Calculated properties

compound	space group	theory	remark	result	experimental value
Ti2Mg	P63/mmc, no. 194	DFT (PBE)	-	density of states within about 0.2 eV of the Fermi level 1.548 states/eV per atom; spin polarisation near the Fermi level -15.28 %; largest spin moment on one atom 0.621 μB	-
TiGa2	I4/mmm	DFT (PBEsol)	without LO-TO splitting	highest zone-center phonon 225 cm-1	-
ZnSe (zinc selenide)	-	DFT (PBEsol)	without LO-TO splitting	highest zone-center phonon 210 cm-1	highest zone-centre phonon = 207 cm⁻¹ (zincblende, Raman scattering)
AlB2-type scandium diboride	-	CHGNet 0.3.0 (machine-learned potential)	-	lowest optical phonon at the zone centre (negative if imaginary) 280.2 cm⁻¹	-